Computed values

* potarite (PdHg), [100]–[001] shear strain: +1.5%: LDA (VWN) calculated E$_g$ 0.00 eV
* Hf$_2$Au$_4$Cd$_3$ (space group P-3m1): LDA calculated E$_g$ 0.00 eV
* NaHS (space group Pmc21): PBEsol calculated E$_g$ 3.03 eV
* SrScO$_3$ (space group Pm-3m): r2SCAN calculated E$_g$ 0.00 eV
* CH4N2Se (space group P21212): LDA calculated E$_g$ 2.67 eV
* GaNbF$_8$ (space group Cmmm): DD-r²SCANH calculated E$_g$ 8.12 eV
* Mn$_3$CoGa$_4$ (space group P4/mmm), +2% (110) biaxial strain: r2SCAN calculated E$_g$ 0.00 eV
* AlVO4 (space group Cmcm): DD-RSH-CAM calculated E$_g$ 6.53 eV
* Y$_3$TaO$_7$ (space group Cmcm), -3% (010) biaxial strain: AK13 calculated E$_g$ 3.86 eV
* ZnSnSe$_3$ (space group R-3): HSE06 (remark: doubtful: it relaxed to a cell whose proportions differ from the given one's by over 8%) calculated E$_g$ 1.26 eV
* Cu2HgGeS2Te2 (space group C2), on the lattice of Cu2HgSnS2Te2: HSE06 calculated E$_g$ 0.50 eV
* Mn5Te4 (space group I4/m): PBEsol calculated E$_g$ 0.00 eV
* GeSe$_2$ (space group I-42d): r2SCAN calculated E$_g$ 1.99 eV; vs measured: GeSe2 (amorphous): optical gap = 2.18 eV (298 K, Tauc gap)
* C$_2$H$_6$IAs (space group Pbca), in the C$_2$H$_6$ISb lattice: DD-PBE0+SOC calculated E$_g$ 5.08 eV
* C$_6$H$_{10}$INO$_2$ (space group P-1): HSE06+D3(BJ) calculated E$_g$ 5.01 eV
* C$_{14}$H$_9$I (space group Pnma): HSE06+D3(BJ) calculated E$_g$ 3.41 eV
* RbLi2CrO4 (space group No. 121), without spin polarization: vdW-DF-cx calculated E$_g$ 0.00 eV
* YInOTe$_2$ (space group P4/nmm), in the YInOSe$_2$ lattice: HSE06 calculated E$_g$ 0.00 eV
* LaScO$_3$ (space group R-3c), in the LaAlO$_3$ lattice: HSE06 calculated E$_g$ 6.26 eV; vs measured: unstrained LaScO3 (Pnma): band gap = 6.0 eV (onset of optical conductivity)
* Pb$_2$Zn$_2$SeTe$_3$ (space group P-4m2), in the Cd$_2$Zn$_2$SeTe$_3$ lattice: GW (G0W0 from HSE06) calculated E$_g$ 0.53 eV
* La2O4RbTl (space group P-6m2): r2SCAN calculated E$_g$ 2.50 eV
* MgV$_2$ZrO$_6$ (space group R3), AFM, alternating (0001) planes: TASK (remark: doubtful: the run may have ended in a false, metastable or unconverged electronic or spin state) calculated E$_g$ 0.00 eV
* Fe$_2$S$_3$N (space group C2/m), 50% unlike-species pairs, C2/m ordering: r²SCAN+rVV10 calculated E$_g$ 0.00 eV
* V$_3$WCo$_4$Ge$_4$ (space group Pm): LDA calculated E$_g$ 0.00 eV